DFT results

V4O7F5 (P1)
functional: r²SCAN+U
mass per unit volume: 3.40 g/cm3
energy relative to competing phases: 7 meV/atom

BaMg4Ag (#51)
functional: r2SCAN
magnetic moment: 0.00 Bohr magnetons per atom

Lu3CdC2 (#194)
functional: r2SCAN
mass per unit volume: 9.45 g/cm3
energy relative to competing phases: 28 meV/atom
atomization energy per atom: 5.30 eV atom⁻¹
DOS at EF: 0.40 per eV per atom

ScAlO3 (R3c), (0001) surface
functional: r2SCAN
remark: may be polar
surface energy γ: 1.99 J m⁻²

double perovskite Ca2ScSbO6
functional: Boltzmann equation in r²SCAN
proportion of κL due to wave-like phonon tunnelling at room temperature (Boltzmann equation, r2SCAN): 7.72 %
κph anisotropy ratio (max/min, 300 K, r2SCAN-BTE): 1.10
lattice thermal conductivity along the least conductive direction at room temperature (r2SCAN): 6.70 W/m·K
mean ratio of phonon line width to phonon frequency at room temperature (DFT-BTE, r2SCAN): 1.80 %
average lattice thermal conductivity at room temperature from the Boltzmann transport equation with r2SCAN: 6.96 W/m·K

RbYTe2 (#194)
functional: strained cells' levels (r²SCAN, without spin-orbit coupling)
CBM deformation potential E_def: 2.9 eV

BaAg4Te3 (Cmcm), wavelength: 850, thickness: 1500, diameter: 30, bias: 3, gap: HSE06, bands: hse06, electron mobility: 250, hole mobility: 35
functional: a device simulation on DFT inputs
remark: with an input set by hand
electron mobility in the photodiode: 250.0 cm²/(V s)
photodiode hole mobility μh: 35.0 cm²/(V s)

LiMg2Ag2 (100) surface (#63)
functional: r2SCAN
surface energy γ: 0.89 J m⁻²

rock-salt CdS (Fm-3m)
functional: r2SCAN
volume: 20.3 Å^3/atom
measured: CdS (F-43m): volume = 24.81 Å³/atom (diffraction)

defect chalcopyrite ZnGa2S4 (101) surface
functional: r²SCAN+rVV10
remark: may be polar
surface energy γ: 0.73 J m⁻²

Zr3O3N2 (#63)
functional: HSE06+D3
theoretical E_gap: 4.13 eV

Mg2ZrSn (#123)
functional: r²SCAN+rVV10
remark: the magnetic order is undecided
magnetic moment: 0.00 Bohr magnetons per atom

Zn2V3O8 (#186)
functional: r²SCAN+U
theoretical Kane energy parameter of the lowest vertical band-to-band transition: 0.14 eV
theoretical blueshift of the optical absorption onset from the electronic band gap: 0.01 eV
birefringence at 589 nm: 0.266
RI at 589 nm: 2.61

LiWP2O7 (#5)
functional: r²SCAN+U
largest atomic magnetic moment: 1.51 Bohr magnetons
Js: 0.00 T
energy by which FM order is favored over the best competing order: -2 meV per magnetic atom

K2Te3 (#62)
functional: r²SCAN+rVV10
κ_lat along the a axis at room temperature from the phonon Boltzmann equation in r2SCAN: 0.56 W/m·K
b-axis κl at room temperature obtained by solving the BTE with the r²SCAN functional: 0.53 W/m·K
κL along c at room temperature (r2SCAN-BTE): 0.53 W/m·K
Λ50 at room temperature (phonon BTE, r2SCAN): 12.3 nm
mean κ_lat at room temperature with no phonon–isotope scattering (r2SCAN phonon BTE): 0.54 W/m·K
four-phonon scattering rate of heat-carrying phonons normalized to their total rate at room temperature (Boltzmann equation, r2SCAN functional): 11.0 %

Er2Mo2Si2C (C2/m)
functional: r2SCAN
lowest principal resistivity ρ_min at room temperature (phonon scattering only): 34.47 uOhm cm